Simulation summary

- PbAl2HfO6 in P4/mmm: GGA-PBEsol lattice constant a 3.686 Å, lattice constant c 7.442 Å, density 8.798 g/cm³, mean distance to the nearest neighbour 1.982 Å, shortest distance from Hf to its first shell of neighbours 2.430 Å, longest distance from Hf to its first shell of neighbours 2.606 Å
- copper gallium sulfide in P3m1, -2% isotropic strain within the (0001) plane: GGA-PBEsol lattice constant a 3.675 Å, lattice constant c 6.247 Å, density 4.486 g/cm³, longest distance from S to its first shell of neighbours 2.377 Å, strain normal to the (0001) plane 1.308 % [experimental value: unstrained CuGaS2 (chalcopyrite, I-42d): density = 4.35 g/cm³]
- Ta2Se in P4/nmm: PBE+D3(BJ) lattice constant a 3.364 Å, lattice constant c 9.645 Å, density 13.42 g/cm³, mean distance to the nearest neighbour 2.715 Å [experimental value: a = 3.375, c = 9.832 Å]
- YZn3PAs2 in P-6m2, +2.25% biaxial strain in the (11-20) plane: DFT-LDA lattice constant a 4.444 Å, lattice constant c 10.52 Å, density 4.392 g/cm³, mean distance to the nearest neighbour 2.400 Å, shortest distance from Zn to its first shell of neighbours 2.304 Å, longest distance from Zn to its first shell of neighbours 2.626 Å